First-principles data

We ran r²SCAN on trigonal Al3PSb2 (space group P3m1) (-0.8% uniaxial strain along [0001]) and found that its lattice constant a is 4.210 Å, its lattice parameter c is 20.50 Å, its ρ is 3.752 g/cm³, its average distance from each atom to its closest neighbor is 2.515 Å, its minimum distance from Sb to its nearest neighbors is 2.614 Å and its maximum distance from Sb to its first-shell neighbors is 2.656 Å.
When body-centered cubic vanadium metal (started as bcc) is calculated with r²SCAN, the K_0 is 194 GPa. Experiment gives it a bulk modulus of 155.6 GPa (ultrasonic).
When triclinic As4S3O (space group P1) (+3% biaxial strain in the (001) plane, other dimensions held) is calculated with HSE06+D3(BJ), the theoretical E_gap is 0.7 eV.
We ran rVV10 on tetragonal Zr2SiPTe2 (space group P-4m2) (remark: without LO-TO splitting) and found that its top zone-centre optical mode is 354 1/cm.
When Sr2CuO3 (space group Immm) is calculated with HSE06 (remark: without LO-TO splitting), the top zone-centre optical mode is 518 1/cm.
When Ge3PbC4 (space group P-6m2) is calculated with rev-vdW-DF2, the K_0 is 66 GPa.
When cubic RbBaHgAs (space group F-43m) is calculated with PBEsol+D3(BJ), the volume per atom is 30 Å³ per atom.
We ran PBEsol on trigonal Mg3Cd3Se2Te4 (space group P3m1) and found that its volume per atom is 31 Å³ per atom.
We ran PBEsol on HSE06 bands+SOC on cubic BaSrAuP (space group F-43m) and found that its directionally averaged electron mobility at room temperature is 385.7 cm² V⁻¹ s⁻¹ and its directionally averaged hole mobility at room temperature is 130.3 cm² V⁻¹ s⁻¹.
When BeO (space group I4/m) is calculated with HSE06, the theoretical E_gap is 8.4 eV. In experiments on BeO (wurtzite, P63mc), the band gap is 10.6 eV.
We ran evGW0@r2SCAN on orthorhombic potassium metaniobate (space group Amm2) (+2.25% shear strain between [001] and [100]) and found that its theoretical E_gap is 3.8 eV.
When ScPdCuSn (space group F-43m) is calculated with HSE12s+SOC, the density of states within about 0.2 eV of the Fermi energy is 0.258 states/eV per atom and the Fermi velocity averaged over the Fermi surface is 6.510 10⁵ m/s.
When tetragonal Ta3Ga2 (space group P4/mbm) is calculated with PET-OMAD-S (machine-learned potential), the ΔH_f is -0.3 eV per atom.
We ran r2SCAN-L on SrZnW2O8 (space group I-4) and found that its theoretical direct gap E_g,dir is 2.745 eV.
We ran r²SCAN on Ti2W2CN3 (space group Pmm2) and found that its ΔH_f is -0.7 eV per atom.
We ran r²SCAN on orthorhombic GaBNP (space group Pmc21) (-1.2% uniaxial strain along [100]) and found that its lattice constant a is 3.193 Å, its lattice parameter b is 5.696 Å, its lattice parameter c is 5.158 Å, its ρ is 4.444 g/cm³, its average distance from each atom to its closest neighbor is 1.794 Å and its minimum distance from B to its nearest neighbors is 1.602 Å.